Simulation summary

PW91 gives Al1 B2 In1 N4 (P3m1) a directional harmonic mean hole mass ⟨1/mh*⟩⁻¹ of 0.612 m0.
r2SCAN gives wurtzite BP (P63mc) (under 2.5 GPa) a volume of 11.5 A^3/atom. Experimentally, BP (F-43m) at ambient pressure has a volume of 11.68 Å³/atom (diffraction).
PBE gives L12 Ag3Au a formation energy per atom of -0.05 eV atom⁻¹.
PBE+D3(BJ) predicts that Pt3 S1 Se7 Ti1 (P3m1) (+2.4% (11-20) biaxial strain, out-of-plane dimension fixed) has a computed bandgap energy of 0.00 eV.
MEAM (force field) gives Fe3 Mn1 (P4/mmm) (biaxially strained by +2% in the (110) plane) a strain-induced change in total energy of 6.452 meV atom⁻¹ and an average in-plane stress (tensile positive) of 4.329 GPa.
SevenNet-l3i5 (machine-learned potential) predicts that ScPb2TaO6 (Amm2) has a wavenumber of the lowest-lying optical phonon at the Brillouin zone centre (negative if imaginary) of 41.54 cm-1.
PBEsol gives β-MnO2 (P42/mnm) (remark: not the ground state) a formation energy per atom of -1.78 eV atom⁻¹. Experiment gives it a formation enthalpy of -520.3 kJ/mol (pyrolusite, 298 K).
PBE gives PtNiAl2 (P4/mmm) (+3.38% shear strain between [010] and [001]) an average DOS within approximately ±0.2 eV of the Fermi level of 0.383 states/eV per atom and a mean magnitude of the group velocity on the Fermi surface of 7.538 10⁵ m/s.
PBE gives C2 K2 Pd1 (P-3m1) (+2.4% uniaxial deformation along [0001]) (remark: without LO-TO splitting) a highest optical phonon frequency at Γ of 1786 cm-1. Experiment gives unstrained C2 K2 Pd1 (P-3m1) a highest zone-centre phonon of 1850 cm⁻¹ (powder, Raman).
PBEsol gives Co1 Cu3 (Cmmm) (+2% uniaxial deformation along [100]) an average DOS within approximately ±0.2 eV of the Fermi level of 0.690 states/eV per atom, a mean magnitude of the group velocity on the Fermi surface of 3.367 10⁵ m/s, a degree of spin polarisation around EF of -50.65 %, a maximum site-projected spin moment of 1.353 Bohr magnetons, a strain-induced change in total energy of 2.095 meV atom⁻¹ and a σ (uniaxial, tension positive) of 3.340 GPa.
PBEsol gives L12 Fe3Ni a unit cell dimension a of 3.481 Å, a theoretical density of 8.906 g/cm^3 and an average nearest-neighbor distance ⟨dNN⟩ of 2.461 Å.
PBE0@PBE gives Ag1 F3 Li2 (P-3m1) a computed lowest direct band-gap energy E_dir of 5.027 eV.
PBEsol predicts that SnZrNb2O8 (Pmm2) has a volume of 10.9 A^3/atom.
PET-MAD-S 1.6 (machine-learned potential) predicts that Sn3P4 (P63/m) has a wavenumber of the lowest-lying optical phonon at the Brillouin zone centre (negative if imaginary) of -90.98 cm-1.
PBE gives Cs2Pb2Cl3Br3 (Pmmm) a computed lowest direct band-gap energy E_dir of 1.598 eV. Experimentally, CsPbBr1.5Cl1.5 (alloy, Pnma) has a band gap of 2.72 eV.
PBEsol predicts that B2 Fe1 (P6/mmm) (-2.4% uniaxial deformation along [0001]) has an average DOS within approximately ±0.2 eV of the Fermi level of 0.605 states/eV per atom, a mean magnitude of the group velocity on the Fermi surface of 3.589 10⁵ m/s, a degree of spin polarisation around EF of -25.05 %, a maximum site-projected spin moment of 0.468 Bohr magnetons and a σ (uniaxial, tension positive) of -3.481 GPa.